Calculated properties

K₂PtP₂ [No. 63] (compare: mixture) was studied in GGA-PBE, where its volume per atom (PBE) equals 27.28 Å³ per atom and its GGA-PBE formation energy E_form equals -0.556 eV per atom. Within DD-r2SCANH with spin-orbit coupling, Hf₂TeO₆ [No. 4] is found to have an excess of the smallest direct bandgap over the fundamental bandgap at the DD-r2SCANH level of 0.00 eV. Within HSE06 with spin-orbit coupling, OsSbTe [No. 14] is found to have a ΔEg (smallest vertical gap minus band gap, HSE06 with SOC) of 0.29 eV and an Eg(HSE06) − Eg(HSE06+SOC) of 0.09 eV. Within HSE, CsAu₂N [No. 227] is found to have a calculated minimum direct band gap of 2.60 eV. Within r²SCAN, CeRu₂Al₂ [No. 164] is found to have a formation energy of -0.43 eV per atom. TlGdCuI5 [C2/c] was studied in r²SCAN (remark: the magnetic order is undecided), where its maximum local magnetic moment equals 7.00 Bohr magnetons, its magnetization equals 0.25 T and its energy of the lowest non-ferromagnetic order relative to the ferromagnetic state equals 0.0 meV per magnetic atom. Within r²SCAN, LiFeF₄ [No. 2] is found to have a mean atomic volume of 11.0 Å³ per atom. CrMn₃Co₂Ge₂ [No. 115] was studied in r²SCAN, where its calculated bandgap energy equals 0.00 eV. Ra(N₃)₂ [No. 12] was studied in r2SCAN, on the structure from r2SCAN, where its ε∞ (r2SCAN) equals 2.76. Cu2TaPN4 [Pc] was studied in r2SCAN+rVV10, where its mean atomic volume equals 11.0 Å³ per atom. Within HSE, KTiCl₃ [No. 194] is found to have a calculated minimum direct band gap of 2.43 eV. Rb₄Cu₂Cd₅S₈ [No. 111] was studied in r²SCAN, where its calculated minimum direct band gap equals 1.22 eV. xenotime YPO4 [I41/amd] was studied in r²SCAN, where its volumetric mass density equals 4.25 g/cc and its cohesive energy (E_coh) equals 6.45 eV per atom. In the lab, it shows a density of 4.307 g/cm³ (xenotime (zircon type), 299 K, X-ray diffraction). Within r2SCAN+rVV10, SiAs₂ [No. 156] is found to have a mean atomic volume of 22.3 Å³ per atom. As measured, SiAs2 (Pa-3) has a volume of 18.21 Å³/atom (diffraction). Within r2SCAN+rVV10, FeV₂Se₄ [No. 12] is found to have a formation energy of -0.81 eV per atom. TlNiF₅ [No. 15] was studied in r2SCAN+U, where its mean atomic volume equals 13.9 Å³ per atom. Th2S3-type Ti₂O₃ was studied in GGA-PBE, where its formation energy equals -2.83 eV per atom. Experiment gives Ti2O3 (β, R-3c) a formation enthalpy of -1520.9 kJ/mol (298 K). Within GGA-PBE, Sc₃Ti₂AlGe₂ [No. 63] is found to have a volumetric mass density of 4.43 g/cc, a formation energy with respect to competing phases of 46 meV atom⁻¹, a cohesive energy (E_coh) of 4.85 eV per atom and a N(EF) of 1.15 per eV per atom. CuZn(OH)₄ [No. 4] was studied in r2SCAN+rVV10, where its mean atomic volume equals 8.3 Å³ per atom. Within PBE+U, MnPoF₆ [No. 225] is found to have a maximum local magnetic moment of 4.27 Bohr magnetons, a magnetization of 0.00 T and an energy of the lowest non-ferromagnetic order relative to the ferromagnetic state of -3 meV per magnetic atom. Within r²SCAN, ReFeP [No. 189] (non-spin-polarized) is found to have a calculated bandgap energy of 0.00 eV. Within HSE, CaC2 [Cmcm] is found to have a calculated bandgap energy of 0.00 eV. Within HSE, KMn₂Zn₂As₃ [No. 99] is found to have a calculated bandgap energy of 1.05 eV. BaZrF₆ [No. 148] was studied in r²SCAN, where its formation energy equals -4.14 eV per atom. Within GGA-PBE, Cs₆Te₂S [No. 164] is found to have a formation energy of -1.02 eV per atom. Within r2SCANh, MnCl₃ [No. 12] is found to have an Eg (r2SCANh) of 1.82 eV and a minimum direct gap minus fundamental gap from r2SCANh of 0.03 eV. SrAlF₅ [No. 62] was studied in r²SCAN, where its net spin moment equals 0.00 Bohr magnetons per atom. Within HSEsol, PdIBr [No. 31] is found to have a formation energy of -0.43 eV per atom. Mn₂CoNi [No. 221] was studied in r²SCAN, where its formation energy equals -0.24 eV per atom. CsNaFe₂O₄ [No. 20] was studied in r²SCAN, where its mean atomic volume equals 16.6 Å³ per atom. ThMn₄Sn₂ [No. 136] was studied in r²SCAN, where its formation energy equals -0.24 eV per atom. Mn₂O₃(OH) [No. 31] was studied in r2SCAN+U, where its volumetric mass density equals 4.45 g/cc, its formation energy with respect to competing phases equals 36 meV atom⁻¹ and its N(EF) equals 0.26 per eV per atom.